First-principles data

r2SCAN gives TaWN2 (1 0 0) (space group Pmn2_1, orthorhombic) (6.1 Å film) a theoretical E_gap of 0.0 eV.
r2SCAN gives HfTa2ZrNbC5 (0 1 0) (space group Imm2, orthorhombic) (4.5 Å film) a theoretical E_gap of 0.0 eV.
rev-vdW-DF2 gives a sheet of BP (space group P63/mmc) (3 layers) a theoretical E_gap of 0.2 eV. When bulk BP (F-43m) is measured, the band gap is 2.0 eV (300 K).
HSE06@PBE gives Mg5ZnS2Se3Te (space group Pm, monoclinic) a theoretical E_gap of 2.3 eV.
r2SCAN gives tin tungstate (1 1 0) (space group I4_1md, tetragonal) (4.8 Å film) a theoretical E_gap of 3.8 eV. When bulk SnWO4 (β, cubic, P213) is measured, the band gap is 2.6 eV.
PBEsol predicts that ordered K0.5Na0.5H (1 1 0) (space group P4/mmm, tetragonal) (7.7 Å film) has a theoretical E_gap of 2.6 eV.
HSE06 predicts that the (100) surface of LaTeF (space group P4/nmm) (10.6 Å film) has a theoretical E_gap of 2.0 eV.
PW91 gives Sr3AlN3 (space group P6_3/m, hexagonal) a theoretical E_gap of 0.5 eV.
PBE predicts that Ga7AlP3As5 (space group Pm, monoclinic) has a theoretical E_gap of 1.0 eV.
LDA (VWN) gives a thin film exposing the (0001) face of ruthenium (about 11 Å thick, with Ir for the outermost Ru) a theoretical E_gap of 0.0 eV.
HSE06@PBE gives aluminum arsenate (space group I-4, tetragonal) a theoretical E_gap of 6.1 eV.
PBE+D3(BJ) predicts that CsPbBr2Cl (space group P4/mmm) has a theoretical E_gap of 1.8 eV. Experiment gives CsPbBr2Cl (phase not stated) a band gap of 2.57 eV (polycrystal).
r2SCAN+D3(BJ)-ATM predicts that SrCaTi2O6 (space group I-42m, tetragonal) has a theoretical E_gap of 2.6 eV.
PBE predicts that ordered Ge0.25Si0.75 (space group R3m, rhombohedral) has a theoretical E_gap of 0.5 eV.
HSE06@PBE gives 4H-silicon carbide (10-10) (10.7 Å film, hydrogen-capped) a theoretical E_gap of 3.6 eV. In the lab, bulk SiC (4H, P63mc) shows a band gap of 3.26 eV (below 5 K).
PBE gives the (100) surface of C54 TiSi2 (space group Fddd) (5.9 Å film) a theoretical E_gap of 0.0 eV. In the lab, bulk TiSi2 (face-centred orthorhombic, Fddd) shows a band gap of 0 eV (a metal, no gap).
LDA gives a freestanding sheet of ordered Hf0.75Zr0.25Se2 (space group P-3m1, trigonal) (1 layer) a theoretical E_gap of 0.4 eV.
PBE gives Sn2GeSi21 (space group Cmm2, orthorhombic) (remark: doubtful: the k-points may have missed a band edge, or a crossing of bands) a theoretical E_gap of 0.3 eV.
PBE+D3 gives MgPb2 (space group P-6m2, hexagonal) a theoretical E_gap of 0.0 eV.
r2SCAN predicts that YCu2 (space group Imma) has a theoretical E_gap of 0.0 eV. Experimentally, it has a band gap of 0 eV (a metal, no gap).
optB88-vdW gives Ti2NbCN2 (10-10) (space group P-3m1, trigonal) (10.6 Å film) a theoretical E_gap of 0.0 eV.
PBE gives ZrTaIr2Si2 (1 0 0) (space group Pmn2_1, orthorhombic) (7.8 Å film) a theoretical E_gap of 0.0 eV.
r2SCAN predicts that C16 Zr2Fe (1 0 1) (8.3 Å film) has a theoretical E_gap of 0.0 eV. As measured, bulk Zr2Fe (I4/mcm) has a band gap of 0 eV (a metal, no gap).
rev-vdW-DF2 predicts that hexagonal close-packed lead (10-10) (12.0 Å film) has a theoretical E_gap of 0.0 eV. Experimentally, bulk Pb (Fm-3m) has a band gap of 0 eV (a metal, no gap).
HSE06@PBE gives Bi4Sb4SeS5Te6 (space group Pm, monoclinic) a theoretical E_gap of 0.5 eV.
HSEsol predicts that HfPtSe4 (space group P2/m, monoclinic) has a theoretical E_gap of 0.5 eV.
r2SCAN+D3(BJ) predicts that a sheet of Ga2TeSe (space group R3m) (3 layers) has a theoretical E_gap of 0.9 eV. As measured, GaTe0.5Se0.5 (alloy, monoclinic, C2/m) has a band gap of 1.8 eV (nanostructure, photoluminescence).
PBE0@PBE gives ordered W0.5Mo0.5Te2 (space group C2/m, monoclinic) a theoretical E_gap of 1.8 eV.
r2SCAN+rVV10 gives HfZrTiN3 (space group Imm2, orthorhombic) a theoretical E_gap of 0.0 eV.
PBE gives Pt6STe5 (0 1 0) (space group Cm, monoclinic) (17.5 Å film) a theoretical E_gap of 0.0 eV.
HSE06@PBE predicts that a freestanding sheet of γ-indium monoselenide (space group R3m, rhombohedral) (2 layers) has a theoretical E_gap of 1.6 eV. As measured, InSe (R3m) has an optical gap of 2.84 eV (nanostructure, 1 layer, 300 K, Photoluminescence).
PBEsol gives barium aluminum tantalate (space group Fm-3m, cubic) a theoretical E_gap of 3.5 eV.